Task: estimate the MS2 result for KLiS (P63/mmc) (remark: doubtful: it includes the strain energy of another functional's geometry).
Answer: energy of formation -1.3 eV/atom

Q: What does DFT-PBEsol give for V3Nb3Pt2 (Pmm2) (on the lattice of Ta3Nb3Pt2)?
A: The net moment is 0.1 μB/atom.

Q: What does DFT-PBEsol give for Ba3Sr3As2PBr3 (Cm) (remark: doubtful)?
A: The hole mass (harmonic mean over directions) is 1.911 m_e.

Q: What does PET-OMat-S (machine-learned potential) give for PtCuTe4 (P2/m)?
A: The volume is 25 Å³/atom.

Task: estimate the PBEsol+D3(BJ) result for Cs2AgAlCl6 (Fm-3m).
Answer: mean electronic relative permittivity 3.451, long-wavelength refractive index (mean over directions) 1.858 and birefringence (extraordinary less ordinary index) 0.000

Task: estimate the WC result for WZ aluminium arsenide.
Answer: energy of formation -0.5 eV/atom
Measurements on AlAs (F-43m) find a formation enthalpy of -27.8 kcal/mol (298 K).

Q: What does DFT-HSE06 give for NaAgAl2S4 (I-4) (+1% biaxial strain in the (001) plane) (remark: without LO-TO splitting)?
A: The top optical phonon is 445 cm-1.

Q: What does DFT-PBEsol give for ordered Ba0.25Ca0.75S (Cmmm)?
A: The static permittivity is 14.

Q: What does DFT-HSE06 give for Li7TaO6 (R3) (-1.5% biaxial strain in the (11-20) plane)?
A: The theoretical smallest direct gap is 6.366 eV.

Q: What does DFT-PBEsol give for KYSSe (R3m)?
A: The density is 3.736 g/cm³, the mean distance to the nearest neighbour is 2.883 Å, the lattice constant a is 4.068 Å, the lattice constant c is 22.23 Å and the mean distance from the K site to its 6 nearest neighbours is 3.209 Å.

Task: estimate the PBEsol+SOC result for CoIrF6 (R-3) (at 3 GPa).
Answer: net moment 0.4 μB/atom

Q: What does SOGGA11 give for ordered Y3Zn2Al0.5Ga0.5 (C2/m)?
A: The density of states within about 0.4 eV of the Fermi level is 0.733 states/eV per atom.

Q: What does DFT-PBEsol give for SrPdP (I41md)?
A: The theoretical band gap is 0.0 eV.

Q: What does DFT (LDA) give for Ra2YMoO6 (Fm-3m) (-1.5% biaxial strain in the (001) plane)?
A: The density of states within about 0.2 eV of the Fermi level is 0.345 states/eV per atom.

Q: What does DFT-PBEsol give for Cd8S6SeTe (R3m)?
A: The lowest optical phonon at the zone centre (negative if imaginary) is 16.90 cm⁻¹.

Q: What does optPBE-vdW give for ordered Ga0.5Al0.5BSb2 (Pmm2) (remark: without LO-TO splitting)?
A: The top optical phonon is 493 cm-1.

Task: estimate the PBEsol+D3(BJ) result for MgGa2Se2STe (P1) (remark: doubtful: it includes the strain energy of another functional's geometry).
Answer: energy of mixing from MgGa2Se3Te and MgGa2S3Te in the P1 structure 2.908 meV/atom

Q: What does DFT-r2SCAN give for GaAl3N4 (P-4m2)?
A: The volume is 11 Å³/atom.

Q: What does SevenNet-0 (machine-learned potential) give for corundum-type divanadium trioxide (+2.4% uniaxial strain along [0001]) (remark: without LO-TO splitting)?
A: The top optical phonon is 604 cm-1.

Q: What does MACE-MPA-0 (machine-learned potential) give for Zr2CuAs4 (P-4m2) (+1.5% biaxial strain in the (001) plane)?
A: The volume is 19 Å³/atom.

Task: estimate the DFT-r2SCAN result for LaTe2 (C2/m).
Answer: theoretical band gap 0.8 eV

Q: What does DFT-r2SCAN give for YZrSb (P4/nmm)?
A: The volume is 26 Å³/atom.

Task: estimate the DFT-r2SCAN result for SnSi6C (P3m1) (remark: without LO-TO splitting).
Answer: top optical phonon 599 cm-1

Q: What does WC give for Mn3Si (Pm-3n) (on the lattice of Mo3Si)?
A: The density of states within about 0.2 eV of the Fermi level is 1.832 states/eV per atom, the spin polarisation near the Fermi level is 44.24 % and the largest spin moment on one atom is 1.829 μB.
Experiment gives unstrained Mn3Si (Fm-3m) an ordered moment of 1.72 μB (single crystal, for Mn, single-crystal neutron diffraction).